Simulation summary

wurtzite GaSb [P6_3mc] / DFT (PBEsol) (remark: doubtful: the gap is so narrow that the bands may be crossed or inverted) / calculated minimum direct band gap: 0.019 eV; vs observed: GaSb (P63mc): band gap = 0.84 eV (nanostructure, monochromated valence EELS onset)
LiLuSTe [P3m1] / HISS / calculated minimum direct band gap: 3.933 eV / hole eff. mass (directional harmonic avg.): 0.354 mₑ / G_Hill: 19.41 GPa / E_VRH: 50.78 GPa / elastic modulus C11: 92.00 GPa / elastic modulus C12: 28.24 GPa
CdSe2Te2Zn3 [Pm], -3.6% (010) biaxial strain / SCAN / calculated minimum direct band gap: 0.885 eV
trirutile MgO6Ta2, -1.5% (001) biaxial strain / HSE06 hybrid DFT / calculated minimum direct band gap: 4.619 eV; vs observed: unstrained MgO6Ta2 (P42/mnm): band gap = 4.28 eV (absorption edge in optical transmission)
Cs2F4O2Os [C2/m], +2.4% [001] uniaxial strain, lateral dimensions fixed / OFR2 / calculated minimum direct band gap: 1.281 eV
Ca2MgN2 [C2/m] / r²SCAN+D3(BJ)-ATM / calculated minimum direct band gap: 0.599 eV
AuBiNaRb [Ama2] / r2SCAN meta-GGA / calculated minimum direct band gap: 0.973 eV
half-Heusler BiHfRh, cell parameters taken from HfRhSb / r2SCAN meta-GGA / calculated minimum direct band gap: 0.962 eV
LiCa2BiO [P4/mmm] / r²SCAN+D3(BJ) / calculated minimum direct band gap: 0.560 eV
Ca2SSe [R3m] / r2SCAN meta-GGA / calculated minimum direct band gap: 3.250 eV
CdMgO2 [R3m], +3.6% (0001) biaxial strain / HLE17 / calculated minimum direct band gap: 1.976 eV
zincblende CdS [F-43m], -0.75% axial strain in the [111] direction / DD-r²SCANH / calculated minimum direct band gap: 2.415 eV; vs observed: unstrained CdS (cubic, F-43m): band gap = 2.5 eV (direct)
AlGaN6Sc4 [Amm2] / HSE06 hybrid DFT / calculated minimum direct band gap: 1.717 eV
Si4GeSn3 [Cmm2], +4.5% biaxial strain in the (001) plane / HSE06 hybrid DFT (remark: doubtful) / calculated minimum direct band gap: 0.248 eV
GeSi4Sn [I-4m2], applied [110]–[001] shear of +1.2% / PBE0 / calculated minimum direct band gap: 1.522 eV
AlCsH6LiRb [P3m1] / WC / calculated minimum direct band gap: 2.552 eV
K2O4Te [I4/mmm] / r2SCAN meta-GGA (remark: doubtful: two programs disagree under PBEsol) / calculated minimum direct band gap: 2.641 eV
Na2Hf2O5 [C2/m], +1.5% uniaxial strain along [100], other dimensions held / DD-PBE0 / calculated minimum direct band gap: 6.655 eV
In3BAl2Sb6 [Pmm2] / HSE06 hybrid DFT / calculated minimum direct band gap: 0.429 eV / hole eff. mass (directional harmonic avg.): 0.089 mₑ
BrCsF6 [R-3m], cell parameters taken from CsClF6 / HSE06 hybrid DFT / calculated minimum direct band gap: 5.359 eV
CdCs2Na2P2 [R-3m] / DD-r²SCANH / calculated minimum direct band gap: 1.984 eV
Na2LiSe3 [Cm] / HSE06 hybrid DFT / calculated minimum direct band gap: 2.068 eV
MgSSeZn [P1], (001) in-plane biaxial strain of +2.4%, no out-of-plane cell relaxation / HSE06 hybrid DFT / calculated minimum direct band gap: 2.774 eV
Pb2Sn2Se2STe [Cm], +3% biaxial strain in the (001) plane, other dimensions held / optB86b-vdW / calculated minimum direct band gap: 0.499 eV